Calculated properties

| formula | space group | case | functional | remark | result | observed |
|---|---|---|---|---|---|---|
| Be4Te3Se | I-42m, tetragonal | - | HSE06 hybrid DFT | - | calculated bandgap 2.74 eV | - |
| GdTa3O9 | P21/m, monoclinic | - | r2SCAN meta-GGA | - | modulus of rigidity (G) 93 GPa; Young's modulus of elasticity 230 GPa | - |
| Mg3Al2N4 | C2/c, monoclinic | - | r2SCANh | - | calculated bandgap 4.21 eV | - |
| MgGa2SiN4 | Pmn21, orthorhombic | - | r2SCAN meta-GGA | - | optical dielectric constant calculated with r2SCAN 4.70 | - |
| Sm4SnS2 | Cmcm | - | Meep, on r2SCAN | - | extinction ratio of the wire-grid polariser at a wavelength of 365 nm 19.3 dB; transmittance of the wire-grid polariser at a wavelength of 365 nm 64 % | - |
| PbCu2CdTe2S2 | C2 | - | r2SCAN+rVV10 | - | bulk elastic modulus 57 GPa | - |
| As2Te2Se | R-3m, rhombohedral | - | rev-vdW-DF2 | - | cell volume per atom 26.7 A^3/atom | - |
| Cr2O(PO4) | C2/c, monoclinic | - | r2SCAN+U | - | thermal-conductivity-weighted median phonon mean free path Λ50 at room temperature (Boltzmann transport, r2SCAN with Hubbard U) 21.6 nm; 4-phonon to total scattering rate ratio τ_4ph⁻¹/τ_tot⁻¹ for heat-carrying modes (phonon BTE, r2SCAN+U, 300 K) 23.0 % | - |
| Pt2MnAl | I4/mmm, tetragonal | - | r2SCAN meta-GGA | - | formation energy from the elements -0.89 eV atom⁻¹ | - |
| HfGeTe4 | Cmc21, orthorhombic | - | r2SCAN+rVV10 | - | modulus of rigidity (G) 21 GPa; Young's modulus of elasticity 50 GPa | - |
| rock-salt CaS | - | - | HSE06+D3 | - | calculated smallest valence-to-conduction band separation at the same k-point 4.23 eV; crystallographic density Dx 2.72 g/cm^3; decomposition energy (negative if stable) -397 meV per atom | smallest direct gap = 5.3 eV, density = 2.59 g/cm³ (oldhamite, calculated from X-ray cell) |
| AgAlTeS | Cc, monoclinic | - | r2SCANh | - | calculated bandgap 2.54 eV | - |
| SmCuAl | P-62m, hexagonal | - | r2SCAN meta-GGA | - | modulus of rigidity (G) 37 GPa; Young's modulus of elasticity 97 GPa | - |
| La2HgS4 | I-42d, tetragonal | - | r2SCAN meta-GGA | - | crystallographic density Dx 5.04 g/cm^3; decomposition energy (negative if stable) 83 meV per atom; cohesive energy (E_coh) 4.66 eV atom⁻¹ | - |
| Ca3UN4 | I4/mmm, tetragonal | - | HSE06 hybrid DFT | - | formation energy from the elements -1.39 eV atom⁻¹ | - |
| AgMg2AlTe4 | I-42m, tetragonal | - | r2SCAN meta-GGA | - | r2SCAN phonon thermal conductivity κph in the direction of best heat conduction at room temperature 2.90 W/(m·K) | - |
| PbGa2O4 | Ama2, orthorhombic | - | r2SCAN+rVV10 | - | net spin moment 0.00 μ_B/atom | - |
| Sr3TaAs3O | Pnma | - | r2SCAN+rVV10 | - | cell volume per atom 27.6 A^3/atom | volume = 27.70 Å³/atom (293 K, diffraction) |
| HfGeS | P4/nmm, tetragonal | anion: S | r2SCAN+rVV10 | - | hydrolysis energy (forming H2S) -1.49 eV per H₂O | - |
| AgIn3As2Te2 | P-4m2, tetragonal | temperature: 300 | Boltzmann equation in the hybrid HSE06 | k-mesh untested | orientationally averaged κph at room temperature from the BTE with HSE06 force constants 2.96 W/(m·K); lattice thermal conductivity along the least conductive direction at room temperature (BTE, HSE06) 1.83 W/(m·K); HSE06 Boltzmann-transport lattice thermal conductivity anisotropy (highest/lowest direction) at room temperature 1.92 | - |
| MgHg2O3 | Cmc21, orthorhombic | - | HSE06 hybrid DFT | - | calculated bandgap 0.86 eV | - |
| alpha-Ti3AlC2 | - | - | r2SCAN meta-GGA | - | ρph(300 K) along the best-conducting direction (r2SCAN, SOC-corrected where applicable) 12.36 uOhm cm | - |
| Hg3SeS2 | Imm2 | - | r2SCAN+rVV10 | - | visible light transmittance of a film 10 nm thick 55 %; negative of the ratio of the real to the imaginary part of the permittivity at 633 nm 0.00; reflectivity at 633 nm 28 %; reflectance difference between polarizations at 633 nm 0 points; redness minus yellowness (a* − b*) 2.8 | - |
| BaPdSi | P213, cubic | - | DFT (PBEsol) | - | cell volume per atom 24.3 A^3/atom | - |